Calculated properties

DFT (PBEsol) predicts that LuScFe4C4 [F222, #22] has a cell volume per atom of 10.4 Å3/atom.
DFT (PBEsol) predicts that HfTiZr2Ni2Si6 [Cm, #8] has a cell volume per atom of 15.3 Å3/atom.
r2SCAN meta-GGA gives Fe4Co [Fmmm, #69] a cell volume per atom of 11.5 Å3/atom.
r2SCAN meta-GGA predicts that half-Heusler TiIrAs has a cell volume per atom of 17.2 Å3/atom.
DFT (PBEsol) predicts that LaCuGa3 [Fmm2] has a cell volume per atom of 18.6 Å3/atom. As measured, LaCuGa3 (I4mm) has a volume of 19.17 Å³/atom (293 K, diffraction).
DFT (PBEsol) gives Cu2CdIn2Se5 [Cm, #8] a cell volume per atom of 24.9 Å3/atom.
DFT (PBEsol) predicts that BaPt2Al2 [I4/mmm, #139] has a cell volume per atom of 20.7 Å3/atom.
SevenNet-l3i5 (machine-learned potential) predicts that TaNi2Ge3 [P4/mmm, #123] (remark: doubtful: it relaxed to a cell whose proportions differ from the given one's by over 8%) has a cell volume per atom of 14.3 Å3/atom.
r2SCAN meta-GGA predicts that Tl2VCl6 [Fm-3m, #225] has a cell volume per atom of 25.7 Å3/atom.
r2SCAN meta-GGA gives La5YAs6 [C2/m] a cell volume per atom of 29.0 Å3/atom.
PET-OMAD-S (machine-learned potential) gives B8P2As2BiSb3 [Pm, #6] a cell volume per atom of 15.4 Å3/atom.
r2SCAN meta-GGA gives PdGeBi [C2/m] a cell volume per atom of 22.4 Å3/atom.